Q: What does r2SCAN meta-GGA give for Zr3Re2In (P4/mmm)?
A: The volume is 19.3 Å³/atom.

Q: What does HSE06 hybrid DFT give for NaMn2AuP2 (I4mm)?
A: The volume is 21.8 Å³/atom.

Task: estimate the GGA-PBEsol result for Pt3Ga2Al3Si (Imm2).
Answer: volume 16.8 Å³/atom

Q: What does r2SCAN meta-GGA give for VW8AlSi2 (P42/mmc)?
A: The volume is 14.8 Å³/atom.

Task: estimate the r²SCAN+D3 result for (HF)2(NF3) (Cm).
Answer: volume 13.4 Å³/atom

Q: What does r2SCAN meta-GGA give for Sc2BiSb (R-3m)?
A: The volume is 26.3 Å³/atom.

Task: estimate the r2SCAN meta-GGA result for LiB (P63/mmc).
Answer: volume 10.8 Å³/atom

Task: estimate the r²SCAN+U result for Rb2LiCrF6 (Fm-3m).
Answer: volume 13.6 Å³/atom

Q: What does r2SCAN meta-GGA give for NdTiNbO6 (Pna21)?
A: The volume is 12.3 Å³/atom.

Q: What does r2SCAN meta-GGA give for Y6Th9P16 (R-3m)?
A: The volume is 25.2 Å³/atom.

Task: estimate the r2SCAN meta-GGA result for 2H-LiTaSe2.
Answer: volume 18.0 Å³/atom

Q: What does GGA-PBE give for TaWSe2S2 (P-6m2)?
A: The volume is 23.0 Å³/atom.

Q: What does r2SCAN meta-GGA give for Sc3Ru3SiAs2 (P-62m)?
A: The volume is 15.8 Å³/atom.

Q: What does r²SCAN+rVV10 give for CsSnH2F3 (C2/m)?
A: The volume is 17.1 Å³/atom.

Task: estimate the r2SCAN meta-GGA result for NiPdCu2 (Fm-3m).
Answer: volume 12.2 Å³/atom

Task: estimate the GGA-PBEsol result for Ba4NiAu (Pmc21).
Answer: volume 40.5 Å³/atom

Q: What does r2SCAN meta-GGA give for AgRhF4 (P2/m)?
A: The volume is 14.2 Å³/atom.

Experimentally, SrAl2H2 (P-3m1) has a volume of 16.75 Å³/atom (diffraction).
Q: What does r2SCAN meta-GGA give for SrAl2H2 (P-3m1)?
A: The volume is 16.9 Å³/atom.

Task: estimate the r²SCAN+rVV10 result for K2ZnGeSe4 (I-4).
Answer: volume 28.0 Å³/atom

Task: estimate the r2SCAN meta-GGA result for Rb2NaTlF6 (Fm-3m).
Answer: volume 17.0 Å³/atom

Experiment gives BaMg(CO3)2 (R32) a volume of 12.19 Å³/atom (diffraction).
Task: estimate the r2SCAN meta-GGA result for BaMg(CO3)2 (R-3).
Answer: volume 12.2 Å³/atom

Q: What does r2SCAN meta-GGA give for LuGe2 (Cmcm)?
A: The volume is 20.0 Å³/atom.

Q: What does HSE06 hybrid DFT give for Hg2CdP2 (I212121)?
A: The volume is 63.8 Å³/atom.

Q: What does GGA-PBE give for Ba2YAuPb2 (P-4m2)?
A: The volume is 34.9 Å³/atom.

When NaLiV2O6 (C2/c) is measured, the volume is 13.27 Å³/atom (diffraction).
Task: estimate the r²SCAN+rVV10 result for NaLiV2O6 (C2/c).
Answer: volume 12.2 Å³/atom

Q: What does r2SCAN meta-GGA give for UB2C (R-3m)?
A: The volume is 11.3 Å³/atom.

Task: estimate the DFT-LDA result for Pb2HfO4 (Fmm2).
Answer: volume 15.2 Å³/atom

Task: estimate the r2SCAN meta-GGA result for Ca2Pd3Ga (R-3m).
Answer: volume 18.7 Å³/atom

Q: What does r2SCAN meta-GGA give for TmTl9 (Cmmm)?
A: The volume is 28.6 Å³/atom.

Task: estimate the r2SCAN meta-GGA result for Ta2AlC MAX phase (P63/mmc).
Answer: volume 14.3 Å³/atom

Q: What does r2SCAN meta-GGA give for Ca2Pd3Al (R-3m)?
A: The volume is 18.9 Å³/atom.

Task: estimate the r²SCAN+D4 result for AlC2N3Te (Pmmn).
Answer: volume 19.1 Å³/atom